Formula	Symmetry	Case	measured	Theory	Remark	Calculated VBM–CBM gap [eV]
ilmenite-type CaO3Sn	-	-	band gap = 4.4 eV (powder, optical absorption)	HSE06	-	4.82
ZnHfPtPd	F-43m	-	-	LDA	-	0.00
Mg2Rh	#12	-	-	r2SCAN	-	0.00
Hf2NbSi	#123	-	-	HISS	-	0.00
BrCClP2Sr2	#8	-	-	HSE06	-	2.23
BiSSbSeTe	#8	-	-	HSEsol	-	0.55
Al4NP2Sb	#115	-	-	HSE06	-	0.80
Mg2Si	Fm-3m	at 1.5 GPa	Mg2Si (antifluorite, Fm-3m) at ambient pressure: band gap = 0.77 eV (0 K)	LDA	doubtful: the gap is so narrow that the bands may be crossed or inverted	0.08
La2NbSe8Ta	#5	lattice parameters set to Lu2TaNbSe8 values	-	r2SCAN	-	0.21
Co5Pd	#164	under an applied pressure of 10 GPa	-	LDA	-	0.00
Nb2Tl	#139	-	-	HISS	-	0.00
tetradymite-type Bi2SeTe2	#166	-	band gap = 0.3 eV (n-type)	r2SCANh	-	0.80
cuprite Cu2O	-	+1.5% shear deformation between [110] and [001]	unstrained Cu2O (cubic, Pn-3m): band gap = 2.17 eV (298 K)	DD-r2SCANH	-	1.78
ThSi2-type ErSi2	-	-	-	HSE06	doubtful: it relaxed to a cell whose proportions differ from the given one's by over 8%	0.00
CoTi5	#123	-	-	AM05	-	0.00
AlGaIn2NSb3	#25	-	-	PBEsol	-	0.00
BaCrF6	#166	biaxially strained by +1% in the (0001) plane	-	LDA	-	0.00
HgMg3STe3	#38	-	-	PBEsol+U	-	0.51
C4CoHgN4SSe3	#1	-	-	GW (G0W0 from HSE06)	-	4.18
O3Te	#167	biaxially strained by +0.8% in the (10-10) plane	unstrained O3Te (R-3c): band gap = 3.1 eV (reanalysis of a published diffuse reflectance spectrum)	HSE03	-	2.57
BaO6RhSi	#149	-	-	HSE12s	doubtful	0.72
As3Ga2In2P	#156	under an applied pressure of 2 GPa	-	HSE06	-	0.62
In2Ta	#123	-	-	HSE03	-	0.00
Ag2AlBSe4	#82	-	-	r2SCAN	-	1.80
B4Rh2Ta	#71	-1.5% strain applied along the [001] axis	-	HISS	-	0.00
wurtzite-derived Mg2N3Sb	#36	-2.4% strain applied along the [001] axis	-	r2SCANh	-	2.62
Cd3S2Te	#119	-	-	HSE06	-	1.44
BrNTi	#166	-3% [11-20] uniaxial strain, lateral dimensions fixed	-	r2SCAN+rVV10	-	0.69
Ga2Se2SrTe2	#66	lattice parameters set to BaGa2Se2Te2 values	-	PBEsol	-	1.04
Ge2Hg2Sr	#139	-	-	HSE06	-	0.00
Ag2CuIn	#139	-	-	HSE06	-	0.00
Ag2CaGa4	#139	-	-	rVV10	-	0.00